| Formula | Space group | Theory | Volume [Å³ per atom] | experimental value |
|---|---|---|---|---|
| empressite (AgTe) | - | r2SCANh | 26.8 | volume 25.74 Å³/atom (diffraction) |
| GdRh2Si2 | I4/mmm | PBE0 | 16.3 | - |